GW (G₀W₀@PBE) run on cinnabar-type HgSe, +4.5% equibiaxial strain in (10-10) finished: computed band gap = 1.22 eV; vs experimental value: unstrained HgSe (F-43m): band gap = 0.0 eV (zero-gap material)
PBE0@PBE run on AlInO3 (R-3c), +2% biaxial strain in the (0001) plane finished: computed band gap = 3.80 eV
PBEsol run on CuAlSiSe4 (Ama2) finished: computed band gap = 0.00 eV
HSE06@PBE run on Te2MoO9 (P-3m1), at 10 GPa finished: computed band gap = 2.37 eV
GFN1-xTB (tight binding) run on SiC (P3m1), (10-10) biaxial strain, ε∥ = +3%, ε⊥ = 0 finished: computed band gap = 2.10 eV; vs experimental value: unstrained SiC (phase not stated): band gap = 3.2 eV
LAK run on Sn4SSe2Te (Pm), fixed Ge4SSe2Te cell finished: computed band gap = 0.00 eV
PBE run on Pb2LaTaO6 (R-3) finished: computed band gap = 2.84 eV
HSE06 run on YSb3Te6, sheet, on the lattice of BiSb3Te6 finished: computed band gap = 1.25 eV
LDA run on Ga3P2Sb (P3m1), on the lattice of Ga3As2Sb finished: computed band gap = 0.00 eV; vs experimental value: Ga3P2Sb (alloy, F-43m): band gap = 1.65 eV (film)
revPBE run on AgAu3O2 (R-3m), (0001) biaxial strain, ε∥ = +1.5%, ε⊥ = 0 finished: computed band gap = 0.86 eV
PBE run on HfTi7Si8 (Pm), -4.5% biaxial strain in the (001) plane finished: computed band gap = 0.00 eV
PBEsol+SOC run on NbMo2 (P-3m1), (0001) biaxial strain, ε∥ = +3.6%, ε⊥ = 0 finished: computed band gap = 0.00 eV